Task: estimate the rev-vdW-DF2 result for the (100) surface plane of TiSnO₄ (titanium tin oxide) in Cmmm, no. 65 (10.0 Å thick film).
Answer: ionization potential (IP) 7.70 eV

Task: estimate the PBEsol result for the (001) surface of YSc2N3 in Immm (4.9 Å film).
Answer: γ_surf 3.37 J/m²

Task: estimate the PBE+U result for Be₂MgZn₂O₅ (beryllium magnesium zinc oxide) in Cm, no. 8 (remark: doubtful: it includes the strain energy of another functional's geometry).
Answer: formation energy referenced to the Imm2 phases of Be₂Zn₃O₅ and Be₂Mg₃O₅ -2.717 meV/atom

Task: estimate the PBEsol result for TaNb₂C₃ (tantalum niobium carbide) in P2/m, no. 10.
Answer: a 5.448 angstrom, lattice parameter b 3.143 angstrom and c lattice constant 7.701 angstrom

Task: estimate the PBE result for Hf₇TaC₅ (hafnium tantalum carbide) in Cm, no. 8.
Answer: computed band gap 0.00 eV

Task: estimate the HSE06+D3(BJ) result for the (110) surface plane of AlAs (aluminum arsenide) (6.1 Å thick film).
Answer: CBM depth below vacuum 4.90 eV
Experimentally, AlAs (F-43m) has an electron affinity of 3.5 eV (300 K).

Task: estimate the PET-OMat-S (machine-learned potential) result for the (11-20) surface of KInS2 in R-3m (7.9 Å film).
Answer: γ_surf 0.11 J/m²

Q: What does PBE give for a (100)-oriented slab of Fe₂Ni₃ intermetallic (slab thickness ca. 7 Å, Miller indices {211} in the underlying cubic lattice, Pd substitution at the outermost Fe positions)?
A: The work function φ is 4.69 eV.

Task: estimate the PBE+D3(BJ) result for PtTaAs₂Br₂ in Pm, no. 6.
Answer: a 5.912 angstrom, lattice parameter b 3.265 angstrom, c lattice constant 7.462 angstrom, crystallographic density Dx 8.502 g/cm^3, nearest-neighbor distance averaged over all atoms 2.581 angstrom and lattice angle β of the conventional cell 111.6 degrees

Q: What does LDA (VWN) give for a (100)-oriented ordered Ga₀.₅Al₀.₅ surface in Aem2, no. 39 (4.6 Å thick film) (remark: doubtful: it includes the strain energy of another functional's geometry)?
A: The γ_surf is 0.89 J/m².

Task: estimate the PBEsol result for BiSrSbO₆ in P312, no. 149.
Answer: longitudinal sound speed in the polycrystalline material 4.801 km s⁻¹, transverse elastic wave velocity in the polycrystal 2.581 km s⁻¹ and ΘD (elastic) 345.8 K

Q: What does RPBE give for an ultrathin sheet of α-GeSe in Pnma, no. 62 (N = 3 layers)?
A: The computed minimum direct band gap is 0.968 eV.
As measured, GeSe (Pnma) has a smallest direct gap of 1.52 eV (nanostructure, 4 layers, diffuse reflectance).

Q: What does PBE give for a (100)-oriented slab of In₃PAsSb (~9 Å slab cut parallel to {100} of the tetragonal parent structure, with N occupying the outermost As sites)?
A: The computed band gap is 0.00 eV.

Task: estimate the PBE0 result for Sc₃InAl₂N₆ (scandium indium aluminum nitride) in C2, no. 5.
Answer: computed largest eigenvalue gap in the neighborhood of the Fermi level 3.225 eV and computed ε(lowest unoccupied) − ε(highest occupied) 3.225 eV

Q: What does SevenNet-0 (machine-learned potential) give for a neutral S vacancy (site 2 of 4) in Mo3ReS8 in Pmm2 (24-atom cell, from the pure elements) (remark: doubtful: it includes the strain energy of another functional's geometry)?
A: The formation energy is 1.77 eV.

Q: What does PET-MAD-S 1.6 (machine-learned potential) give for a neutral gold-on-copper antisite defect in L12 AuCu₃ (in the copper-rich limit, using a cell of 32 atoms)?
A: The formation energy is 0.28 eV.